formula	symmetry	case	method	remark	result	experiment
glaserite-type V2YK3O8	-	-	DSH	-	theoretical E_gap 7.32 eV	-
InZnPtTi	F-43m	-	BEEF-vdW	-	mean magnitude of the group velocity on the Fermi surface 3.379 10⁵ m/s	-
Hg3K3Rb3TeSe2	Imm2	-	PET-OMAD-S+D3(BJ) (machine-learned potential)	-	mean atomic volume 30.7 Å^3/atom	-
Zr2TiN3	Immm	-	MACE-MPA-0 (machine-learned potential)	-	mean atomic volume 11.5 Å^3/atom	-
3R beta-CuCNS	R3m	-	GGA-PBEsol	without LO-TO splitting	highest phonon wavenumber at q = 0 (without LO–TO splitting) 2162 cm^-1	highest zone-centre phonon = 2173 cm⁻¹ (3-layer polytype, powder, Raman)
Ti8Hg	I4/mmm	-	r²SCAN	without LO-TO splitting	highest phonon wavenumber at q = 0 (without LO–TO splitting) 268 cm^-1	-
AuCa2O2Br	R-3m	-1.5% biaxial strain in the (0001) plane	HSE	-	mean atomic volume 19.6 Å^3/atom	-
BeO	P42/mnm	-1% uniaxial strain along [110]	r²SCAN	without LO-TO splitting	highest phonon wavenumber at q = 0 (without LO–TO splitting) 999 cm^-1	unstrained BeO (bromellite, P63mc): highest zone-centre phonon = 1097 cm⁻¹ (Raman)
SrHfAu2	P4/mmm	on the lattice of SrHfPd2	HISS	-	theoretical E_gap 0.00 eV	-
YBaNO	P4/mmm	-	SCAN	-	conduction-band effective mass 0.29 mₑ	-
Zn2GeSiN4	I-42m	-2% uniaxial strain along [001]	HSE	-	theoretical E_gap 3.31 eV	-
RuMnP4	P2/m	-	r²SCAN	-	lowest ω_opt(Γ) (< 0 if imaginary) 189.3 cm^-1	-
BeK2GeTe4	I-4	-	r²SCAN	-	conduction-band effective mass 2.86 mₑ	-
SnNiAuIn	P3m1	+1.5% biaxial strain in the (11-20) plane	r²SCAN	-	mean atomic volume 19.7 Å^3/atom	-
InCsSe	Cmcm	-	DFT-LDA	-	mean atomic volume 33.7 Å^3/atom	-
Al5PAs3Sb	R3m	-	AM05	-	theoretical E_gap 0.42 eV	-